Calculated properties

Task: estimate the DFT (PBE) result for EuVO3 [Pnma, orthorhombic].
Answer: maximum on-site magnetic moment 6.43 Bohr magnetons, J_s 0.00 T, unsigned degree of spin polarisation at E_F 0.0 % and energy of the lowest non-ferromagnetic order relative to the ferromagnetic state -12 meV per magnetic atom

Q: What does r2SCAN+U give for Fe2O3 [Pbca, orthorhombic]?
A: The maximum on-site magnetic moment is 3.91 Bohr magnetons, the J_s is 0.00 T and the energy of the lowest non-ferromagnetic order relative to the ferromagnetic state is -233 meV per magnetic atom.
As measured, Fe2O3 (maghemite (γ)) has a saturation magnetisation of 0.5 T. As measured, Fe2O3 (α, corundum, R-3c) has an ordered moment of 5 μB (for Fe).

Q: What does r2SCAN+U give for MnO2 [Cmmm] (remark: the magnetic order is undecided)?
A: The maximum on-site magnetic moment is 2.73 Bohr magnetons, the J_s is 0.05 T, the unsigned degree of spin polarisation at E_F is 100 % and the energy of the lowest non-ferromagnetic order relative to the ferromagnetic state is -6 meV per magnetic atom.
In the lab, MnO2 (P42/mnm) shows an ordered moment of 2.34 μB (for Mn).

Task: estimate the DFT (r2SCAN) result for Eu3Cr2O7 [I4/mmm, tetragonal].
Answer: maximum on-site magnetic moment 6.46 Bohr magnetons, J_s 0.00 T, unsigned degree of spin polarisation at E_F 0.0 % and energy of the lowest non-ferromagnetic order relative to the ferromagnetic state -37 meV per magnetic atom

Q: What does DFT (PBE) give for CeYAl2O6 [Pmc21, orthorhombic]?
A: The maximum on-site magnetic moment is 0.92 Bohr magnetons, the J_s is 0.11 T and the energy of the lowest non-ferromagnetic order relative to the ferromagnetic state is 0.0 meV per magnetic atom.

Task: estimate the DFT (r2SCAN) result for YMnAsN [Pmmn, orthorhombic].
Answer: maximum on-site magnetic moment 3.72 Bohr magnetons, J_s 0.00 T, unsigned degree of spin polarisation at E_F 0.0 % and energy of the lowest non-ferromagnetic order relative to the ferromagnetic state -199 meV per magnetic atom

Task: estimate the DFT (r2SCAN) result for MgMnP2O7 [C2, monoclinic].
Answer: maximum on-site magnetic moment 4.21 Bohr magnetons, J_s 0.00 T and energy of the lowest non-ferromagnetic order relative to the ferromagnetic state -2 meV per magnetic atom

Task: estimate the r2SCAN+U result for Cs3MnO4 [I-42m] (remark: the magnetic order is undecided).
Answer: maximum on-site magnetic moment 1.57 Bohr magnetons, J_s 0.12 T and energy of the lowest non-ferromagnetic order relative to the ferromagnetic state 0.0 meV per magnetic atom

Task: estimate the DFT (r2SCAN) result for MnFeCo [Pnma].
Answer: maximum on-site magnetic moment 3.50 Bohr magnetons, J_s 2.58 T, unsigned degree of spin polarisation at E_F 59 % and energy of the lowest non-ferromagnetic order relative to the ferromagnetic state 15 meV per magnetic atom

Q: What does DFT (PBE) give for Gd4Fe9Co5 [R-3m, rhombohedral]?
A: The maximum on-site magnetic moment is 7.25 Bohr magnetons, the J_s is 0.08 T, the unsigned degree of spin polarisation at E_F is 55 % and the energy of the lowest non-ferromagnetic order relative to the ferromagnetic state is -63 meV per magnetic atom.

Task: estimate the r2SCAN+U result for CrSiO3 [Pmma, orthorhombic].
Answer: maximum on-site magnetic moment 3.01 Bohr magnetons, J_s 0.00 T and energy of the lowest non-ferromagnetic order relative to the ferromagnetic state -71.7 meV per magnetic atom

Q: What does r2SCAN+rVV10 give for EuO [Fm-3m]?
A: The maximum on-site magnetic moment is 6.63 Bohr magnetons, the J_s is 2.57 T, the unsigned degree of spin polarisation at E_F is 83 % and the energy of the lowest non-ferromagnetic order relative to the ferromagnetic state is 21 meV per magnetic atom.
In experiments on it, the ordered moment is 6.9 μB (rock salt, for Eu) and the saturation magnetisation is 2.4 T (0 K).

Q: What does DFT (r2SCAN) give for Mn2VF6 [C2/m, monoclinic]?
A: The maximum on-site magnetic moment is 4.23 Bohr magnetons, the J_s is 0.20 T and the energy of the lowest non-ferromagnetic order relative to the ferromagnetic state is -22 meV per magnetic atom.

Task: estimate the r2SCAN+rVV10 result for K2OsBr6 [P21/c, monoclinic].
Answer: maximum on-site magnetic moment 1.26 Bohr magnetons, J_s 0.00 T and energy of the lowest non-ferromagnetic order relative to the ferromagnetic state -9 meV per magnetic atom

Q: What does DFT (PBE) give for Li2MnSiO4 [Pc]?
A: The maximum on-site magnetic moment is 3.90 Bohr magnetons, the J_s is 0.00 T and the energy of the lowest non-ferromagnetic order relative to the ferromagnetic state is -11 meV per magnetic atom.

Q: What does r2SCAN+U give for MnCl2 [Pbcn, orthorhombic]?
A: The maximum on-site magnetic moment is 4.49 Bohr magnetons, the J_s is 0.00 T and the energy of the lowest non-ferromagnetic order relative to the ferromagnetic state is -31 meV per magnetic atom.

Q: What does DFT (r2SCAN) give for α-NiS?
A: The maximum on-site magnetic moment is 1.21 Bohr magnetons, the J_s is 0.00 T and the energy of the lowest non-ferromagnetic order relative to the ferromagnetic state is -271 meV per magnetic atom.
As measured, it has an ordered moment of 1.5 μB (B8, for Ni, 0 K).

Q: What does DFT (r2SCAN) give for BaMnCuP2 [P42/mmc, tetragonal]?
A: The maximum on-site magnetic moment is 3.62 Bohr magnetons, the J_s is 0.46 T, the unsigned degree of spin polarisation at E_F is 100 % and the energy of the lowest non-ferromagnetic order relative to the ferromagnetic state is 37 meV per magnetic atom.

Q: What does r2SCANh give for CrO2 [C2/m, monoclinic]?
A: The maximum on-site magnetic moment is 1.94 Bohr magnetons, the J_s is 0.81 T and the energy of the lowest non-ferromagnetic order relative to the ferromagnetic state is 14 meV per magnetic atom.
When CrO2 (rutile, P42/mnm) is measured, the saturation magnetisation is 0.616 T.

Task: estimate the r2SCAN+D4 result for MoSe3 [Amm2, orthorhombic].
Answer: maximum on-site magnetic moment 0.85 Bohr magnetons, J_s 0.00 T and energy of the lowest non-ferromagnetic order relative to the ferromagnetic state -40 meV per magnetic atom

Task: estimate the hybrid DFT (HSE06) result for Mn3CrO6 [Ia-3, cubic].
Answer: maximum on-site magnetic moment 3.32 Bohr magnetons and J_s 0.00 T

Q: What does DFT (r2SCAN) give for BaCoF6 [R-3m]?
A: The maximum on-site magnetic moment is 0.81 Bohr magnetons, the J_s is 0.00 T and the energy of the lowest non-ferromagnetic order relative to the ferromagnetic state is -1 meV per magnetic atom.

Task: estimate the r2SCAN+U result for FeO [Immm, orthorhombic].
Answer: maximum on-site magnetic moment 3.45 Bohr magnetons, J_s 0.00 T and energy of the lowest non-ferromagnetic order relative to the ferromagnetic state -53 meV per magnetic atom
In experiments on FeO (Fm-3m), the ordered moment is 4.03 μB (for Fe, for the composition Fe₀.₉₉O, at 8 K, by neutron diffraction, on a powder).

Q: What does r2SCAN+U+rVV10 give for ZnMn3O2Cl4 [C2, monoclinic]?
A: The maximum on-site magnetic moment is 4.15 Bohr magnetons, the J_s is 0.00 T and the energy of the lowest non-ferromagnetic order relative to the ferromagnetic state is -50.1 meV per magnetic atom.

Q: What does DFT (r2SCAN) give for BaMnO3 [P-6m2, hexagonal]?
A: The maximum on-site magnetic moment is 2.43 Bohr magnetons, the J_s is 0.00 T and the energy of the lowest non-ferromagnetic order relative to the ferromagnetic state is -101 meV per magnetic atom.
Measurements on BaMnO3 (hexagonal, P63/mmc) find an ordered moment of 3 μB (for Mn, 1.8 K).

Q: What does DFT (r2SCAN) give for LuFe2Ga8 [I4/mmm, tetragonal]?
A: The maximum on-site magnetic moment is 2.59 Bohr magnetons, the J_s is 0.00 T, the unsigned degree of spin polarisation at E_F is 0.0 % and the energy of the lowest non-ferromagnetic order relative to the ferromagnetic state is -43.6 meV per magnetic atom.

Task: estimate the DFT (r2SCAN) result for Ca3Ir2 [P4132, cubic].
Answer: maximum on-site magnetic moment 0.45 Bohr magnetons, J_s 0.09 T, unsigned degree of spin polarisation at E_F 35 % and energy of the lowest non-ferromagnetic order relative to the ferromagnetic state 6 meV per magnetic atom

Q: What does DFT (r2SCAN) give for KMnFeS3 [C2221, orthorhombic]?
A: The maximum on-site magnetic moment is 3.54 Bohr magnetons, the J_s is 0.00 T and the energy of the lowest non-ferromagnetic order relative to the ferromagnetic state is -573 meV per magnetic atom.

Q: What does r2SCAN+U give for NaSrFe2O6 [P4/mmm, tetragonal]?
A: The maximum on-site magnetic moment is 3.27 Bohr magnetons, the J_s is 0.87 T, the unsigned degree of spin polarisation at E_F is 38 % and the energy of the lowest non-ferromagnetic order relative to the ferromagnetic state is 57 meV per magnetic atom.

Q: What does DFT (r2SCAN) give for Sm2MnFeO6 [P21/c, monoclinic] (remark: 4f moments left out; the magnetic order is undecided)?
A: The maximum on-site magnetic moment is 3.76 Bohr magnetons, the J_s is 0.00 T and the energy of the lowest non-ferromagnetic order relative to the ferromagnetic state is -121 meV per magnetic atom.

Task: estimate the DFT (r2SCAN) result for Hf4Cr3Al5 [P-6m2, hexagonal].
Answer: maximum on-site magnetic moment 2.40 Bohr magnetons and unsigned degree of spin polarisation at E_F 12 %

Q: What does DFT (r2SCAN) give for BeB11C3 [Cm, monoclinic]?
A: The maximum on-site magnetic moment is 0.22 Bohr magnetons, the J_s is 0.00 T and the energy of the lowest non-ferromagnetic order relative to the ferromagnetic state is -54.7 meV per magnetic atom.